DFT results

amorphous Ga-Zn mixed oxide with a molar Ga-to-Zn ratio of 1:1, H atom (of a hydroxyl; nearest O at 1.028 and 1.52 Å; its O has Ga at 1.85 Å (which has 4 O), Ga at 1.88 Å (4 O)) at interstitial H (charge +1; as a hydroxyl; nearest metals Ga at 2.4 Å, Ga at 2.5 Å, Ga at 2.5 Å, Zn at 2.6 Å and Zn at 2.7 Å)
functional: HSE06 on r2SCAN geometries
remark: such values missed their lab check, which had only other elements; a learned potential made the glass
²H C_Q: 0.136 MHz
electric field gradient asymmetry parameter: 0.17

free-standing α-Al2O3 in the corundum structure (R-3c, (10-10) slab, thickness = 12 cation layers), orientation given for a 4.8 × 4.8 × 13.0 Å bulk cell, each surface carrying 3 adsorbed NH3 per 62 Å²
functional: r2SCAN+rVV10
remark: not checked against measurements
bond length averaged over cation layer 1 as counted from each of the two surfaces: 1.874 Å
bond length averaged over cation layer 2 as counted from each of the two surfaces: 1.894 Å
bond length averaged over cation layer 3 as counted from each of the two surfaces: 1.893 Å
bond length averaged over cation layer 4 as counted from each of the two surfaces: 1.900 Å
bond length averaged over cation layer 5 as counted from each of the two surfaces: 1.899 Å
bond length averaged over cation layer 6 as counted from each of the two surfaces: 1.898 Å

CHCHCHCHCHO* dissociation to CHCHCCHCHO* + H* at the (0001) surface of ruthenium
functional: harmonic transition-state theory on optB88-vdW//rev-vdW-DF2
remark: the same calculation in rev-vdW-DF2 missed its lab check on barriers
log10 k_fwd (s⁻¹) at 200 °C: 10.5
log10 k_fwd (s⁻¹) at 300 °C: 11.0
log10 k_fwd (s⁻¹) at 400 °C: 11.3
lg(k_rev/s⁻¹) at 300 °C, site-normalised, unit coverages: 7.9

the gas-phase ion-pair formation e⁻ + TeCl(SMe) → TeCl⁻ + SMe⁺ + e⁻
functional: PBE0-D3(BJ)//ωB97X-D3(BJ)
remark: not checked against measurements
thermodynamic threshold energy at 0 K: 9.10 eV

non-crystalline Ta2O5, one N2 molecule, at the minimum-energy site of one simulation cell, centre 2.61 Å from the closest atom of the guest-free glass, closest contact N···O = 2.59 Å
functional: PBE0-D3(BJ) on r2SCAN+rVV10 geometries
remark: not checked against measurements; a learned potential made the glass
energy of solution from the gas phase (negative if energetically favourable): 0.01 eV

BeTe (F-43m), coherent twin boundary on (111), a rotation twin
functional: r2SCAN with an RPA correction
remark: not checked against measurements
fault energy per unit area: 12.1 mJ/m²

Cl at a subsurface interstitial site of the Ni/Si-terminated NiSi(010) surface, axes b < a < c, 1.7 Cl atoms/nm², most stable site 2.15 to 4.3 Å deep
functional: rev-vdW-DF2
remark: a host atom moved far off its site; metastable, as a structure with a displaced host atom lies over 1 eV lower
largest atomic displacement in the host lattice: 1.46 Å
deformation energy E_def of the host lattice: 3.92 eV

gaseous FeOBr2, name: dibromooxoiron
functional: ωB97M-V//ωB97X-D3(BJ)
remark: spin-contaminated
O(2p) character of the hole left by vertical ionisation: 73 %
Br(4p) character of the hole left by vertical ionisation: 15 %
Fe(3d) character of the hole left by vertical ionisation: 12 %
RMS radius of the orbital vacated by vertical ionization: 1.5 Å

(320)-oriented nickel monoaluminide surface (Pm-3m), unreconstructed, vicinal to (110), most stable step-edge termination (PBEsol, mid-range chemical potentials), lowest-coordinated atom 8-fold Al, excess of 0.5 Al atoms per period relative to bulk plus terraces
functional: RPBE on rescaled PBEsol geometries
remark: not checked against measurements
work function: 4.3 eV
measured: NiAl (CsCl structure (B2), Pm-3m): work function = 4.81 eV ((110) face, photoemission low-energy cutoff)

SiCl3CH3 adsorbate on IrSi(011) with Si termination, indexed with axes b < a < c
functional: rev-vdW-DF2
internal C-H bond length of the adsorbate: 1.10 Å
internal C-Si bond length of the adsorbate: 1.84 Å
longest Si-Cl bond length in the adsorbate: 2.07 Å

an N dangling bond (backed by two Ga and one Al) near the interface of Al2O3 on Al0.25Ga0.75N(0001), 1.3 Å into the Al0.25Ga0.75N from interface 2, the N face, (000-1), of Al0.25Ga0.75N against Al2O3
functional: TASK
remark: one site in one model; shallow levels aren't counted
lowest-energy charge state with the Fermi level at the Al0.25Ga0.75N valence band edge: 0.00 e
stable charge state at the CBM of Al0.25Ga0.75N: -1 e

the reaction Mo(cyclo[CCHCHCHCH])(Cp)* → Mo(Cp)* + cyclo[CCHCHCHCH]* on Mo(110)
functional: optB88-vdW//rev-vdW-DF2
remark: this method puts whole depositions too far uphill
reaction energy at infinite separation of the adsorbed species: 0.30 eV

(Hf, C)-codoped zb-AlN (Hf on 8.33% of cation sites, C on 8.33% of anion sites), relaxed lattice parameters and positions (zero stress), one Al44Hf4C4N44 SQS, no configurational averaging
functional: DFT-PBEsol
remark: the same calculation in HSE06 missed its lab check
calculated VBM–CBM gap (counting any defect levels): 2.1 eV

methylated amorphous SiO2 (a model of SiOCH), with 2.8 Si-CH3 and 1.4 OH per nm², Si2H6 adsorbed, 1.45 nm² cell
functional: optB88-vdW//r2SCAN+rVV10
remark: not checked against measurements; one patch of a glass that a learned potential made; the slab may have a lower form
energy of molecular adsorption, with negative values meaning bound: -0.61 eV

pseudomorphic V overlayer on Ni(111)
functional: DFT-PBEsol
remark: the same calculation in r2SCAN+rVV10 missed its lab check on wetting; the program warned about an electronic state
energy released per atom on forming the first monolayer from free gas-phase atoms (positive if exothermic): 5.66 eV
E_buried − E_overlayer per film atom, for the first monolayer under the top substrate layer: -0.56 eV

F dopant at the O site of amorphous In-Ga-O with cation ratio In:Ga = 1:2, at an O site with original Ga–O bond lengths of 1.88, 1.91 and 1.95 Å
functional: HISS
remark: a learned potential made the glass; not checked against measurements; one site in one model
O vacancy filling energy relative to ½F2 (q = 0 empty, q = +1 filled, E_F at the CBM, negative if exothermic): -4.81 eV
O vacancy filling energy relative to ½F2 (q = +2 empty, q = +1 filled, E_F at the CBM, negative if exothermic): -5.47 eV

the gas-phase ligand exchange WBr5 + BH3 → WHBr4 + BH2Br
functional: collision theory for hard spheres 5 Å across
remark: not checked against measurements; no saddle was found, and the real rate may be far lower; a second search found a slower path, over a saddle
log10 of an upper bound on the high-pressure-limit rate coefficient in cm³ molecule⁻¹ s⁻¹ at 100 °C: -9.2
log10 of an upper bound on the high-pressure-limit rate coefficient in cm³ molecule⁻¹ s⁻¹ at 200 °C: -9.2
log10 of an upper bound on the high-pressure-limit rate coefficient in cm³ molecule⁻¹ s⁻¹ at 300 °C: -9.1
log10 of an upper bound on the high-pressure-limit rate coefficient in cm³ molecule⁻¹ s⁻¹ at 400 °C: -9.1

bare W(110) slab, reaction Hf(NMe2)4 → Hf(NMe2)3* + NMe2* (Hf(NMe2)4 = tetrakis(dimethylamido)hafnium) at a full inhibitor layer of butanal (bound by butanal → C4H7O* + ½ H2; 4.0 per nm²), 1.48 nm² supercell
functional: rev-vdW-DF2//r2SCAN+rVV10
remark: not checked against measurements; a higher saddle may lie on the way; the inhibitors move aside, over an unknown barrier
transition-state energy relative to the separated reactants: 2.85 eV
activation barrier from the adsorbed state: 3.43 eV
ΔE_TS = E_TS(with inhibitor) − E_TS(without inhibitor), best site on each surface: 5.86 eV

isolated Ti⁰–Pb⁰ atom pair, in the lowest electronic state located
functional: scalar-relativistic r2SCAN
energy separation of the two lowest-lying electronic configurations found at an internuclear distance of 0.4 Å: 0.79 eV
energy separation of the two lowest-lying electronic configurations found at an internuclear distance of 0.45 Å: 0.58 eV
energy separation of the two lowest-lying electronic configurations found at an internuclear distance of 0.5 Å: 0.42 eV
energy separation of the two lowest-lying electronic configurations found at an internuclear distance of 0.8 Å: 0.09 eV
energy separation of the two lowest-lying electronic configurations found at an internuclear distance of 0.9 Å: 0.48 eV
energy separation of the two lowest-lying electronic configurations found at an internuclear distance of 1 Å: 0.01 eV

regular In–O bond near the interface between amorphous In3GaZn2O8 and amorphous Al2O3 on top of it, 1.7 Å into the amorphous In3GaZn2O8 from interface 1, total charge 0, reaction: In-O + H2 → In-H + H-O
functional: RPBE
remark: one path at one site in one model; may include a change elsewhere in the stack; the end is hardly a minimum; not checked against measurements
final-state energy relative to the isolated neutral site and gas-phase H2: 1.82 eV

aqueous-phase reaction between SiF(NHSiH3)3 and H3PO4 giving SiF(NHSiH3)2(OP(O)(OH)2) and SiH3(NH2), in pure water, 1 M undissociated molecules, continuum solvation only
functional: ωB97M-V/C-PCM//B3LYP-D4
remark: checked against only a few measurements
Δ_rG(25 °C): -28.7 kJ/mol

rhodium monosilicide (Pnma), rhodium-on-silicon-site plus silicon monovacancy pair
functional: DFT-r2SCAN
remark: not checked against measurements; a lower path may exist
migration volume along c: 1.7 Å^3
effective attempt frequency from the Vineyard formula, c direction: 13 THz
absolute value of the imaginary vibrational frequency at the transition state for the jump along the c axis: 5.5 THz

initially clean bixbyite In2O3(111) with 6.8 O atoms per nm² each replaced by 2 F, reaction O(surface) + F2(g) → 2 F(surface) + 1/2 O2(g), 1.78 nm² surface cell
functional: RPBE//r2SCAN+rVV10
remark: not checked against measurements; a rebuilt layer, which a real surface needn't reach
coverage-averaged reaction energy, 0 → this coverage: -4.06 eV

thermal ALD of Ir on Ir(111) using sequential pulses of Ir(C2H4)2(acac), O2 and H2, doses: 10 Pa for 2 s then 100 Pa for 10 s then 100 Pa for 10 s, with 5 s purges, acac: acetylacetonate
functional: a mean-field microkinetic model on rev-vdW-DF2 (worse than guessing on published processes)
remark: this model missed its lab check; the model has no sink for the precursor's carbon, so any that stays limits growth; the precursor may go on decomposing, so the real window may end far lower; the film may be impure
ALD window lower temperature limit, 50–400 °C scan: 125 °C

an adlayer of atomic Cl on N-terminated ε-TaN(10-11), 1.12 nm² cell
functional: rev-vdW-DF2
remark: not checked against measurements
adlayer formation energy per adsorbate at 0.9/nm², with gas-phase Cl2 as the reference state: -3.35 eV
adlayer formation energy per adsorbate at 3.6/nm², with gas-phase Cl2 as the reference state: -3.35 eV
adlayer formation energy per adsorbate at 5.4/nm², with gas-phase Cl2 as the reference state: -3.00 eV
adlayer formation energy per adsorbate at 7.1/nm², with gas-phase Cl2 as the reference state: -2.80 eV
adlayer formation energy per adsorbate at 8.0/nm², with gas-phase Cl2 as the reference state: -2.62 eV
adlayer formation energy per adsorbate at 8.9/nm², with gas-phase Cl2 as the reference state: -2.48 eV

GaN in the flat-layer P6_3/mmc-type hexagonal structure (planarity imposed), with Ca on 25% and Hf on 25% of cation sites, relaxed lattice parameters and positions (zero stress), one Ga24Ca12Hf12N48 SQS, no configurational averaging
functional: r2SCAN+rVV10
mean atomic charge of Ga from Bader analysis: 1.62 e
mean atomic charge of Ca from Bader analysis: 1.43 e
mean atomic charge of Hf from Bader analysis: 2.34 e
mean atomic charge of N from Bader analysis: -1.75 e

Si–O bond cleavage in Si(OH)3-OSiH3 (a cluster model of SiO2) by HF together with H3O⁺ in aqueous solution, reactants plus 3 explicit H2O, preformed etchant complex conc. 1 M, associative mechanism
functional: PBE0-D3(BJ)/SMD//B3LYP-D4
remark: this method missed its lab check
effective activation Gibbs energy at 25 °C (maximum rise above the lowest preceding minimum, reactants included): 65.8 kJ/mol
log10 of the pseudo-first-order Eyring rate constant per bond in s⁻¹ at 25 °C and 1 mol/L preassociated etchant: 1.3

the gas-phase dissociative electron attachment e⁻ + AlCl3(NCMe) → AlCl3⁻ + MeCN, NCMe: acetonitrile
functional: ωB97M-V//ωB97X-D3(BJ)
remark: not checked against measurements
thermodynamic threshold energy at 0 K: -0.02 eV

cubic Y2O3 (Ia-3), K on Y's site, on the 8a site with 6 O neighbours at a mean 2.28 Å
functional: DFT-HSE06
remark: the host's gap may be too narrow
(−1/+1) thermodynamic transition level above the valence band edge: 0.93 eV
(−1/+1) thermodynamic transition level below the conduction band edge: 4.72 eV
(−2/−1) thermodynamic transition level above the valence band edge: 1.11 eV
(−2/−1) thermodynamic transition level below the conduction band edge: 4.54 eV

Mo native oxide, modeled as a-MoO3 with 4.1 OH/nm², HfCl4 adsorbed, 1.46 nm² supercell
functional: transition-state theory on rev-vdW-DF2//r2SCAN+rVV10
remark: not checked against measurements; one patch of a glass that a learned potential made
E_a(molecular desorption, 250 °C) in the Arrhenius rate law: 0.72 eV
log10 of the first-order rate constant for molecular desorption in s⁻¹ at 150 °C: 8.6
log10 of the first-order rate constant for molecular desorption in s⁻¹ at 250 °C: 10.3
log10 of the first-order rate constant for molecular desorption in s⁻¹ at 350 °C: 11.4
log10 of the first-order rate constant for molecular desorption in s⁻¹ at 450 °C: 12.2

gaseous TiF3(NHMe2), name: (dimethylamine)trifluorotitanium
functional: ωB97M-V//ωB97X-D3(BJ)
remark: not checked against measurements
IE_ad: 6.94 eV

MoS2 (monolayer), one impact of a neutral 25 eV Ar atom, incident along the normal, on a line that passes 0.98 Å from S at the top and 1.12 Å from Mo 1.6 Å below the top, slab at 0 K, depths below the host's highest atom, negative above it
functional: r2SCAN molecular dynamics
remark: one trajectory, not a mean
kinetic energy of the target slab 72 fs into the simulation: 7.82 eV
kinetic energy of the target slab 92.3 fs into the simulation: 4.32 eV
kinetic energy of the target slab 109.3 fs into the simulation: 5.18 eV
kinetic energy of the target slab 140 fs into the simulation: 9.43 eV
kinetic energy of the target slab 155.1 fs into the simulation: 11.53 eV
kinetic energy of the target slab 196 fs into the simulation: 8.72 eV